Q: What does vdW-DF-cx give for WTi6O12 in R-3 (remark: doubtful: it includes the strain energy of another functional's geometry)?
A: The heat of formation is -2.99 eV atom⁻¹.

Q: What does PET-MAD-S 1.6 (machine-learned potential) give for CuRuTi in I4mm?
A: The heat of formation is -0.30 eV atom⁻¹.

Task: estimate the SCAN+rVV10 result for AlZn2Sr2 in Immm (remark: doubtful: it includes the strain energy of another functional's geometry).
Answer: heat of formation -0.26 eV atom⁻¹

Q: What does r²SCAN give for AlInSe2 in C2/c?
A: The heat of formation is -0.81 eV atom⁻¹.

Q: What does PET-OMAD-S (machine-learned potential) give for Mg2SrH6 in P4/mmm?
A: The heat of formation is -0.36 eV atom⁻¹.

Task: estimate the MACE-MPA-0 (machine-learned potential) result for TiK2Cs2Te4 in C222.
Answer: heat of formation -0.96 eV atom⁻¹

Task: estimate the MACE-MPA-0 (machine-learned potential) result for Y2ScInN4 in Pmmm.
Answer: heat of formation -1.24 eV atom⁻¹

Task: estimate the SevenNet-0+D3(BJ) (machine-learned potential) result for Mg4SnZnO6 in C2/m.
Answer: heat of formation -2.20 eV atom⁻¹

Task: estimate the WC result for ZnCuLaMg in F-43m.
Answer: heat of formation -0.22 eV atom⁻¹

Task: estimate the PET-OMat-S+D3(BJ) (machine-learned potential) result for ScSiTe3 in P-31m.
Answer: heat of formation -0.67 eV atom⁻¹

Task: estimate the MACE-MPA-0 (machine-learned potential) result for AlKS2 in I-4m2.
Answer: heat of formation -1.22 eV atom⁻¹

Task: estimate the r²SCAN result for RhAuMg2 in Fm-3m.
Answer: heat of formation -0.56 eV atom⁻¹

Task: estimate the optB88-vdW result for CaAl2C2 in P-3m1 (remark: doubtful: it includes the strain energy of another functional's geometry).
Answer: heat of formation -0.43 eV atom⁻¹

Task: estimate the GAM result for HfSiO4 in P63mc.
Answer: heat of formation -2.80 eV atom⁻¹
As measured, HfSiO4 (I41/amd) has a formation enthalpy of -2050 kJ/mol (powder, 298 K, drop solution calorimetry).

Q: What does RPA@PBEsol give for AlNiRuMn in F-43m (remark: doubtful: it includes the strain energy of another functional's geometry)?
A: The heat of formation is -0.40 eV atom⁻¹.

Q: What does r²SCAN give for Au5MgSr in I-4m2?
A: The heat of formation is -0.58 eV atom⁻¹.